formula; space group; system; method; remark; result; measured
Ba2TiSnO6; P4/mmm; -; PBEsol+U; -; mean atomic volume 13.6 A^3/atom; -
MgZn4CdO6; P3m1; -; r2SCAN; -; theoretical smallest direct gap 0.760 eV; -
Ni2ReSn; Fm-3m; -; SevenNet-l3i5 (machine-learned potential); -; enthalpy of formation 0.25 eV atom⁻¹; -
CdHg3S3Se; Amm2; -; LDA; -; "arithmetic mean of the Voigt and Reuss shear moduli 16.11 GPa; VRH Young's modulus 44.51 GPa; Poisson's ratio from the Hill-averaged bulk and shear moduli 0.381; polycrystalline longitudinal sound velocity 3.404 km/s; aggregate shear-wave velocity V_S 1.490 km/s; Debye temperature derived from elastic moduli 170.3 K"; -
GeSi2; I-4m2; +1% strain applied along the [001] axis; GFN1-xTB (tight binding); -; "directional harmonic mean hole mass ⟨1/m_h*⟩⁻¹ 0.243 m₀; total energy per atom referenced to zero strain 0.586 meV/atom; applied uniaxial stress (σ > 0 for tension) 0.845 GPa"; -
As2Se3 (arsenic triselenide); C2/m; -2% strain applied along the [001] axis; CHGNet 0.3.0+D3(BJ) (machine-learned potential); doubtful: it relaxed to a cell whose proportions differ from the given one's by over 8%; mean atomic volume 22.7 A^3/atom; unstrained As2Se3 (C2/m): volume = 23.13 Å³/atom (diffraction)
TaNbCN; P3m1; -3.6% (10-10) biaxial strain, out-of-plane dimension fixed; PET-MAD-S 1.6 (machine-learned potential); without LO-TO splitting; maximum zone-center phonon frequency (no LO-TO splitting) 765 cm⁻¹; -
Y3In3AlGaN8; Cm; +1.2% strain applied along the [001] axis; LDA; -; theoretical electronic band gap 1.15 eV; -